When cubic SnOs2Ti in Fm-3m is calculated with RPA@r²SCAN, the ΔHf is -0.3 eV atom⁻¹.
When trigonal SnCa2Te3 in P-3m1 is calculated with PBEsol, the B0 is 42 GPa.
When rhombohedral AlInO3 in R3m is calculated with r²SCAN+rVV10, the electron effective mass is 0.29 m0.
We ran HISS on Hf5Mg in P4/mmm (remark: without LO-TO splitting) and found that its highest-frequency Γ mode without LO–TO splitting is 240 1/cm.
When C40 VSi2 in P6422 is calculated with RPA@r²SCAN, the ΔHf is -0.4 eV atom⁻¹. Experimentally, it has a formation enthalpy of -112.4 kJ/mol (powder, high-temperature calorimetry).
We ran optB88-vdW+U on orthorhombic HfYNO2 in I2_12_12_1 and found that its volume is 13 A^3/atom.
We ran r2SCAN on CaSn3Se4 in Pm-3m and found that its maximum zone-centre vibrational frequency of the computational cell is 173.6 1/cm.
We ran r2SCAN on monoclinic HgK2Br3Cl in Cm (remark: doubtful) and found that its hole effective mass mh* harmonically averaged over directions is 1.408 m0.
We ran r2SCAN on orthorhombic ZnFeRuTa in Imm2 and found that its density of electronic states g(E) within roughly 0.4 eV on either side of the Fermi level is 0.786 states/eV per atom, its degree of spin polarisation around EF is -71.29 % and its largest local magnetic moment (spin contribution) is 1.548 Bohr magnetons.
We ran LDA on orthorhombic NbTaAl2S8 in Immm and found that its volume is 19 A^3/atom.
When trigonal YLi2NaAs2 in P-3m1 is calculated with PBEsol, the theoretical minimum direct band gap is 1.253 eV.
We ran PBEsol on AlNbO4 in Pnc2 (remark: without LO-TO splitting) and found that its highest-frequency Γ mode without LO–TO splitting is 865 1/cm.
We ran GFN1-xTB (tight binding) on B20 CoSi in P213 (-1.5% uniaxial strain along [111]) and found that its volume is 11 A^3/atom.
When HfThCl8 in I-4m2 (+1.5% biaxial strain in the (110) plane) is calculated with r2SCAN, the relative change in the (110) interplanar spacing is -1.266 %.
We ran r2SCAN on tetragonal BiSn3Al2Au4Sb2 in I-42m (remark: without LO-TO splitting) and found that its highest-frequency Γ mode without LO–TO splitting is 208 1/cm.
When rhombohedral ordered AlP0.2Sb0.8 in R3m is calculated with PBEsol, the ΔHf is -0.2 eV atom⁻¹.
When tetragonal ZnRhHf4 in P4/mmm (+2% isotropic strain within the (001) plane) is calculated with r2SCAN, the volume is 19 A^3/atom.
We ran PET-OMAD-S+D3(BJ) (machine-learned potential) on tetragonal ordered Ga0.2Al0.8P in I-4m2 and found that its isotropic shear modulus μ (Hill approximation) is 43.00 GPa, its aggregate Young's modulus Y (VRH) is 110.8 GPa, its elastic stiffness c11 is 153.9 GPa, its elastic stiffness c12 is 39.06 GPa, its elastic stiffness c13 is 67.98 GPa and its elastic stiffness c33 is 125.0 GPa.
We ran PBEsol on monoclinic GaInNAs in Pm and found that its density of electronic states g(E) within roughly 0.2 eV on either side of the Fermi level is 0.174 states/eV per atom, its isotropic shear modulus μ (Hill approximation) is 30.83 GPa, its aggregate Young's modulus Y (VRH) is 82.51 GPa, its polycrystalline Poisson's ratio ν (Hill average) is 0.338, its Vickers hardness (empirical model) is 4.655 GPa and its isotropic aggregate VP is 4.574 km/s.
When BaSnAs in P21/m is calculated with SevenNet-0 (machine-learned potential), the volume is 32 A^3/atom.
We ran r2SCAN on orthorhombic TeO2 in Fdd2 (+4.5% shear, axes [100] and [010]) (remark: without LO-TO splitting) and found that its highest-frequency Γ mode without LO–TO splitting is 765 1/cm. Experimentally, TeO2 (P41212) has a highest zone-centre phonon of 786 cm⁻¹ (at 85 K, by Raman scattering, on a single crystal).
We ran HSE06 on orthorhombic ordered Ta0.2Nb0.8N in Amm2 (fixed TaW4N5 cell) and found that its density of electronic states g(E) within roughly 0.2 eV on either side of the Fermi level is 0.024 states/eV per atom.
We ran r2SCAN on monoclinic ordered Ta0.5Nb2.5N5 in Cm and found that its D_calc is 6.353 g/cc, its mean NN distance is 1.988 Å, its unit-cell edge length a is 10.30 Å, its cell parameter along the b axis is 3.865 Å, its unit-cell edge length c is 10.32 Å and its interaxial angle β in the conventional cell is 90.05 degrees.
We ran PBEsol on tetragonal Ga3CoLa in I4mm (remark: without LO-TO splitting) and found that its highest-frequency Γ mode without LO–TO splitting is 269 1/cm.